Calculated properties

Formula; Symmetry; System; Functional; Result; lab value
HfO2: the (−111) surface of monoclinic HfO2 with 3 F and 3 H added, structure 2c4268; -; -; DFT-r2SCAN; energy relative to the initial configuration -1.83 eV; -
Na4Sn2Si3O12; R-3c, #167; -; DFT-r2SCAN; volume 12 Å^3/atom; -
Ti2WB6; R3m; -; DFT-r2SCAN; net magnetic moment μ 0.0 μ_B/atom; -
Si: the Si(001) surface with 1 B, 1 Cl and 2 H added, structure e7a2f8; -; -; our DFT code (PBEsol); energy relative to the initial configuration -0.37 eV; -
CsCuHfBr6; P1, #1; -; r2SCAN+rVV10; "crystallographic density Dx 5.03 g/cm^3; E_compound − E_competing phases 21 meV/atom; cohesive energy 3.73 eV atom⁻¹"; -
Th3Cu4Ge4; Immm, #71; -; DFT-r2SCAN; "crystallographic density Dx 9.82 g/cm^3; E_compound − E_competing phases 68 meV/atom; cohesive energy 5.01 eV atom⁻¹; DOS at EF 0.37 per eV per atom"; -
Na5C2H3Cl5; P2/m, #10; no spin; DFT-r2SCAN; formation enthalpy -1.4 eV atom⁻¹; -
PaTe2; P-3m1, #164; -; DFT-PBEsol; formation enthalpy -0.7 eV atom⁻¹; -
CaBeF4; Cmcm; -; DFT-r2SCAN; volume 12 Å^3/atom; -
KLuSnO4; Pnma, #62; -; DFT-HSE06; theoretical direct gap Eg^dir 3.76 eV; -
SnS, doped with 10^18.6 cm⁻³ Na, grown at 300 °C with anion share 1; -; -; VASP (PBEsol with hybrid band edges); "log₁₀ of the free-hole density nh in cm⁻³ 18.64; acceptor ionization energy 0.00140 eV; log10 dopant solubility [cm^-3] 19.70; chemical potential excess over saturation -0.266 eV"; -
PdSe; R-3m, #166; -; r2SCAN+rVV10; volume 20 Å^3/atom; PdSe (P42/mbc): volume = 19.50 Å³/atom (153 K, diffraction)
BaReRuP2; I-4m2, #119; -; DFT-PBE; theoretical band gap 0.0 eV; -
LaTaO4; C2/c, #15; -; DFT-r2SCAN; "crystallographic density Dx 7.70 g/cm^3; E_compound − E_competing phases 7 meV/atom"; -
BaGaSn; P63/mmc, #194; -; r2SCAN+rVV10; formation enthalpy -0.7 eV atom⁻¹; -
CaSiN2; Pna21; -; an estimate of Eu²⁺'s light (r2SCAN+U ΔSCF and a learned potential's force constants, scaled to measurement); estimated Eu²⁺ 5d–4f emission energy 2.13 eV; -
Na4ZnBeO4; I222, #23; -; DFT-r2SCAN; volume 12 Å^3/atom; -
MgPt2Au; P4/nmm, #129; (103)-oriented surface; DFT-r2SCAN; surface energy 1.3 J m⁻²; -
PtIrBrCl7; C222; -; r2SCAN+rVV10; theoretical band gap 1.3 eV; -
ThTeF2; Pmmn, #59; -; an optimally tuned hybrid (PBE-based, with a spin-orbit correction); theoretical Eg^dir − Eg (optimally tuned hybrid) 0.00 eV; -
Yb2Pd2Cd; P4/mbm, #127; (201)-oriented surface; DFT-r2SCAN; surface energy 0.9 J m⁻²; -
SnS with Tl impurities at 10^19 cm⁻³, grown at 430 °C under conditions corresponding to 0.5 on a scale from anion-poor (0) to anion-rich (1); -; -; VASP (PBEsol with hybrid band edges); "log₁₀ of the free-hole density nh in cm⁻³ 19.00; decimal logarithm of the compensation charge density in cm⁻³ 13.99"; -
Hf5Ge3Si; Pnma; -; DFT-r2SCAN; "crystallographic density Dx 11.42 g/cm^3; E_compound − E_competing phases -4 meV/atom; cohesive energy 6.13 eV atom⁻¹; DOS at EF 0.33 per eV per atom"; -
ZrSnTe; P4/nmm, #129; -; r2SCAN+rVV10; volume 24 Å^3/atom; -